Simulation summary

[r2SCAN meta-GGA] tetragonal Eu3In2O5F2 in I4/mmm, no. 139, lattice fixed to that of Ba3In2O5F2 (remark: doubtful): density of states within about 0.4 eV of the Fermi level = 0.295 states/eV per atom, spin polarisation near the Fermi level = 86.41 %
[r2SCAN meta-GGA] trigonal ScB5N6 in P3m1, no. 156, lattice fixed to that of AlB5N6 (remark: doubtful: the average over energy may be far from the value at the Fermi level itself, and can even change the other way): density of states within about 0.4 eV of the Fermi level = 0.097 states/eV per atom
[DFT (PBEsol)] trigonal ZrHfMo4N6 in P-3m1, no. 164, uniaxial strain ε = -3% along [0001]: density of states within about 0.4 eV of the Fermi level = 0.350 states/eV per atom, energy relative to the unstrained cell = 19.53 meV/atom, uniaxial stress, positive in tension = -19.46 GPa
[PBE+D3] Ca2AgGe in P4/mmm (remark: doubtful: the average over energy may be far from the value at the Fermi level itself, and can even change the other way): density of states within about 0.4 eV of the Fermi level = 0.376 states/eV per atom
[DFT (PBEsol)] monoclinic NaVS2 in C2/m, no. 12: density of states within about 0.4 eV of the Fermi level = 0.668 states/eV per atom, largest spin moment on one atom = 1.508 μB
[revPBE] cubic Sr2HfFeO6 in Fm-3m, no. 225, NSP calculation (remark: doubtful): density of states within about 0.4 eV of the Fermi level = 0.630 states/eV per atom
[r2SCAN meta-GGA] tetragonal trimolybdenum phosphide in I-42m, no. 121, -3.6% (001) biaxial strain: density of states within about 0.4 eV of the Fermi level = 0.647 states/eV per atom, energy relative to the unstrained cell = 56.55 meV/atom, mean in-plane stress, positive in tension = -17.65 GPa
[r2SCAN meta-GGA] monoclinic W2Mo2BP in P21, no. 4, uniaxial strain ε = +0.5% along [100]: density of states within about 0.4 eV of the Fermi level = 0.493 states/eV per atom, energy relative to the unstrained cell = 0.406 meV/atom, uniaxial stress, positive in tension = 1.850 GPa
[DFT-LDA] RuCo3PtSi10 in Cm, at 12 GPa: density of states within about 0.4 eV of the Fermi level = 0.236 states/eV per atom
[vdW-DF] trigonal Zr2Nb4C3N3 in P3m1, no. 156: density of states within about 0.4 eV of the Fermi level = 0.316 states/eV per atom
[DFT-LDA] rhombohedral Si7C4Ge3 in R3m, no. 160: density of states within about 0.4 eV of the Fermi level = 0.230 states/eV per atom
[r2SCAN meta-GGA] monoclinic Ta5NbN6 in Cm, no. 8, uniaxial strain ε = +1% along [100] (remark: doubtful): density of states within about 0.4 eV of the Fermi level = 0.102 states/eV per atom
[DFT (PBE)] monoclinic Mn2PBr in Cm, no. 8, under uniaxial strain of +2% in the [100] direction, other dimensions fixed: density of states within about 0.4 eV of the Fermi level = 0.375 states/eV per atom, largest spin moment on one atom = 3.669 μB, energy relative to the unstrained cell = 1.303 meV/atom, uniaxial stress, positive in tension = 1.360 GPa
[WC] C14 TiMn2: density of states within about 0.4 eV of the Fermi level = 1.282 states/eV per atom
[rev-vdW-DF2] WMoN2 in P63/mmc: density of states within about 0.4 eV of the Fermi level = 0.373 states/eV per atom, energy relative to the P3m1 order with 12% unlike pairs = -40.57 meV/atom
[DFT (PBEsol)] orthorhombic Ba2Fe4P3Br3 in Amm2, no. 38: density of states within about 0.4 eV of the Fermi level = 0.654 states/eV per atom, spin polarisation near the Fermi level = -28.71 %, largest spin moment on one atom = 2.414 μB
[DFT (PBE)] δ-molybdenum mononitride in P63mc, no. 186, +1.6% (0001) biaxial strain: density of states within about 0.4 eV of the Fermi level = 0.381 states/eV per atom
[DFT-LDA] orthorhombic Fe3CoB4 in C2221, no. 20: density of states within about 0.4 eV of the Fermi level = 0.702 states/eV per atom, spin polarisation near the Fermi level = -59.87 %, largest spin moment on one atom = 1.535 μB
[r2SCAN meta-GGA] HfNbGe2O8 in I-4m2 (remark: doubtful): density of states within about 0.4 eV of the Fermi level = 0.270 states/eV per atom
[DFT (PBE)] monoclinic HfZr5N6 in Cm, no. 8, -2.4% (001) biaxial strain: density of states within about 0.4 eV of the Fermi level = 0.244 states/eV per atom
[r2SCAN meta-GGA] hexagonal BaZrIr6Si4 in P6/mmm, no. 191: density of states within about 0.4 eV of the Fermi level = 0.320 states/eV per atom
[DFT-LDA] rhombohedral Zr3TiZn8 in R3m, no. 160, uniaxial strain ε = +2.25% along [0001]: density of states within about 0.4 eV of the Fermi level = 1.016 states/eV per atom
[DFT (PBEsol)] fcc cobalt, AFM, alternating (001) planes: density of states within about 0.4 eV of the Fermi level = 2.166 states/eV per atom, largest spin moment on one atom = 0.000 μB; vs lab value: Co (cubic close-packed (fcc), nanocrystalline, Fm-3m): ordered moment 1.8 μB (film, 21.6 nm, for Co, 300 K, SQUID magnetometry)
[DFT-LDA] monoclinic HfRu2IrO8 in C2/m, no. 12: density of states within about 0.4 eV of the Fermi level = 0.652 states/eV per atom